Simulation summary

SnGe3S4 (Pm), on the lattice of SnGe3Se4; r2SCAN; calculated smallest direct gap 1.552 eV [experimental value: Ge0.75Sn0.25S (Pnma): smallest direct gap = 1.43 eV (nanostructure, diffuse reflectance)]
rubidium fluoride (RbF) (#225), +1% axial strain in the [110] direction; GW (G₀W₀@PBE); calculated smallest direct gap 9.508 eV [experimental value: unstrained RbF (Fm-3m): band gap = 10.3 eV]
ordered Zr0.75Ti0.25Se2 (#38); PBE+U; calculated smallest direct gap 0.935 eV
zirconium(IV) molybdate (ZrMo2O8), atomically thin sheet; PBE+U; calculated smallest direct gap 3.558 eV
defect chalcopyrite Al2CdTe4 (#82); PBE0; calculated smallest direct gap 3.042 eV
ZrSiO4 (P-3m1); LDA; calculated smallest direct gap 3.805 eV
eskolaite (chromium sesquioxide); r2SCAN+rVV10; calculated smallest direct gap 2.535 eV [experimental value: Cr2O3 (corundum, R-3c): smallest direct gap = 3.2 eV (film, 300 K, UV-Vis-IR absorption)]
tetragonal K2SnCl6 (P4/mnc), +3% uniaxial strain along [001]; PBE0@PBE; calculated smallest direct gap 4.934 eV
aluminium nitride (AlN) (#225), (111) in-plane biaxial strain of -2%; GW (G₀W₀@PBE); calculated smallest direct gap 7.625 eV [experimental value: AlN (F-43m): smallest direct gap = 5.93 eV (film, spectroscopic ellipsometry)]
HgMgAg2As2S6 (#1), -1.5% axial strain in the [100] direction; r2SCAN; calculated smallest direct gap 1.859 eV
GeHf5N8 (#82), (001) in-plane biaxial strain of +2%; PBE; calculated smallest direct gap 1.925 eV
TiSnBa2O6 (#123), under 2 GPa pressure; MS2; calculated smallest direct gap 2.461 eV